When L21 MgNi2Sb is calculated with LDA, the computed electronic band gap is 0.0 eV.
When monoclinic LuSbS4 [C2/c] is calculated with PBEsol (remark: doubtful: it relaxed to a cell whose proportions differ from the given one's by over 8%), the min. optical phonon freq. at Γ (imag. as negative) is 59.89 cm^-1.
We ran HSE06 on FeGa3 [P42/mnm] and found that its cell parameter a is 6.189 angstrom, its cell length c is 6.460 angstrom, its crystallographic density D_x is 7.114 g/cm³, its average distance from each atom to its closest neighbor is 2.353 angstrom and its avg. distance from Fe to its 9 NNs is 2.444 angstrom. Measurements on it find a = 6.265, c = 6.557 Å (powder X-ray diffraction with Si internal standard).
We ran PBEsol on tetragonal BiCuOTe [P4/nmm] and found that its elastic stiffness constant C33 is 94.55 GPa, its elastic stiffness constant C44 is 22.58 GPa, its Poisson's ratio (Hill) is 0.337, its polycrystalline P-wave velocity is 3.573 km/s, its transverse elastic wave velocity in the polycrystal is 1.770 km/s and its θ_D^el is 221.6 K.
We ran rVV10 on monoclinic KSnHI2 [P21/m] (lattice parameters set to KSnFI2 values) and found that its min. optical phonon freq. at Γ (imag. as negative) is 26.88 cm^-1.
We ran HSE06 on rhombohedral Pb3GeS3Se [R3m] and found that its ΔE_f is -0.4 eV atom⁻¹.
We ran PBEsol on CuGaSn [F-43m] and found that its density of electronic states g(E) within roughly 0.2 eV on either side of the Fermi level is 0.359 states/eV per atom, its average band velocity magnitude at E_F is 11.54 10⁵ m/s, its Hill-averaged shear modulus G_H is 22.30 GPa, its VRH-averaged elastic modulus E is 61.21 GPa, its elastic stiffness constant C11 is 112.3 GPa and its elastic stiffness constant C12 is 64.09 GPa.
When GaAl2BP4 [R3m] (-1.2% biaxial strain in the (0001) plane) is calculated with GFN1-xTB (tight binding), the E_strain is 3.093 meV/atom and the avg. in-plane stress (+ = tension) is -2.182 GPa.
When rhombohedral SrZnNBr [R-3m] is calculated with r²SCAN, the ΔE_f is -0.8 eV atom⁻¹.
When rhombohedral LiYSSe [R3m] is calculated with SevenNet-0+D3(BJ) (machine-learned potential), the cell volume per atom is 21 Å^3/atom.
We ran LDA on AlB2-type VB2 [P6/mmm] (+3% axial strain along [0001] at fixed cross-section) and found that its density of electronic states g(E) within roughly 0.2 eV on either side of the Fermi level is 0.427 states/eV per atom, its average band velocity magnitude at E_F is 4.754 10⁵ m/s, its E_strain is 10.71 meV/atom and its uniaxial stress σ (positive in tension) is 14.99 GPa.
We ran r²SCAN on orthorhombic LaYAl2 [Amm2] and found that its density of electronic states g(E) within roughly 0.2 eV on either side of the Fermi level is 0.747 states/eV per atom, its average band velocity magnitude at E_F is 2.443 10⁵ m/s, its direction-averaged Drude plasma frequency is 2.218 eV and its directionally averaged resistivity–mean free path product is 28.34 10⁻¹⁶ Ω m².
We ran AM05 on KCuS [Cmcm] and found that its ΔE_f is -0.7 eV atom⁻¹.
When BaZn2SiSn [I4mm] is calculated with PBEsol, the density of electronic states g(E) within roughly 0.2 eV on either side of the Fermi level is 0.233 states/eV per atom, the direction-averaged Drude plasma frequency is 3.737 eV, the ab-plane unscreened plasma frequency is 4.066 eV, the c-axis unscreened plasma energy is 2.974 eV, the directionally averaged resistivity–mean free path product is 27.00 10⁻¹⁶ Ω m² and the in-plane ρλ product is 23.69 10⁻¹⁶ Ω m².
We ran TPSS on tetragonal Ti2Bi [I4/mmm] (+2% (100) biaxial strain) and found that its computed electronic band gap is 0.0 eV.
We ran HISS on tetragonal ordered Zr0.5Hf0.5GeSb [P4mm] and found that its computed electronic band gap is 0.0 eV.
When tetragonal Li2HgS2 [I4/mmm] is calculated with HSE06, the cell volume per atom is 21 Å^3/atom.
When monoclinic LiAuAs2 [C2/m] is calculated with PBEsol (remark: without LO-TO splitting), the highest phonon wavenumber at q = 0 (without LO–TO splitting) is 371 cm^-1.
We ran r²SCAN on monoclinic SrMgAsO4F [C2/c] and found that its min. optical phonon freq. at Γ (imag. as negative) is 54.91 cm^-1, its orientationally averaged electronic relative permittivity ε_r,∞ is 2.784 and its n_∞ (orientational average) is 1.669.
We ran r²SCAN on orthorhombic Ti3MoC2N2 [Cmmm] and found that its ΔE_f is -1.2 eV atom⁻¹.
We ran PBEsol on cubic double perovskite Ba2ScTaO6 and found that its static ε_r is 43.
When cubic TiNbCr4 [F-43m] is calculated with HSE06, the cell volume per atom is 13 Å^3/atom.
We ran PET-OMat-S (machine-learned potential) on AgCuFe2O4 [P-6m2] and found that its min. optical phonon freq. at Γ (imag. as negative) is 57.47 cm^-1.
When orthorhombic FeB [Cmcm] (strained +6.75% in shear between [100] and [001]) is calculated with PBEsol, the density of electronic states g(E) within roughly 0.2 eV on either side of the Fermi level is 0.810 states/eV per atom, the average band velocity magnitude at E_F is 2.462 10⁵ m/s, the spin polarization around the Fermi energy is -55.84 %, the largest atomic spin magnetic moment is 1.158 μ_B, the E_strain is 25.01 meV/atom and the stress in shear is 15.35 GPa. As measured, unstrained FeB (Pnma) has an ordered moment of 1.1 μB (for Fe, 4 K, magnetisation).
We ran r²SCAN on monoclinic Ba2MgIn3 [Cm] and found that its shortest Ba–X distance (X in the first shell) is 3.566 angstrom and its d_max from Ba to its first coordination shell is 4.425 angstrom.
When RhZnCu4 [F-43m] is calculated with optB86b-vdW, the cell volume per atom is 13 Å^3/atom.
We ran SevenNet-0 (machine-learned potential) on orthorhombic Sc2HfTe4 [Cmmm] and found that its min. optical phonon freq. at Γ (imag. as negative) is -35.75 cm^-1.
When tetragonal Zr3GeO8 [I-42m] is calculated with r²SCAN, the cell volume per atom is 11 Å^3/atom. As measured, it has a volume of 10.91 Å³/atom (diffraction).
We ran r²SCAN on rhombohedral Li3MoO3F3 [R3] (external pressure of 4.5 GPa) and found that its min. optical phonon freq. at Γ (imag. as negative) is 180.8 cm^-1, its orientationally averaged electronic relative permittivity ε_r,∞ is 2.934, its n_∞ (orientational average) is 1.713 and its optical birefringence (extraordinary minus ordinary) is -0.143.
We ran PBEsol on monoclinic Li2PbI4 [C2/m] and found that its ΔE_f is -1.1 eV atom⁻¹.
We ran vdW-DF-C09 on monoclinic ordered Hf0.75Zr0.25Se1.5Te0.5 [P2/m] and found that its cell volume per atom is 26 Å^3/atom.
We ran PBEsol on tetragonal Sc2CoAg [P4/mmm] (external pressure of 3 GPa) and found that its computed electronic band gap is 0.0 eV.